Simulation summary

tetragonal AgGaS2 / PET-MAD-S 1.6 (machine-learned potential) / cell volume per atom 21.5 Å³/atom [lab value: volume 21.15 Å³/atom (diffraction)]
Ba2AgB2Se6 (space group C2/m, monoclinic) / PBEsol / cell volume per atom 25.4 Å³/atom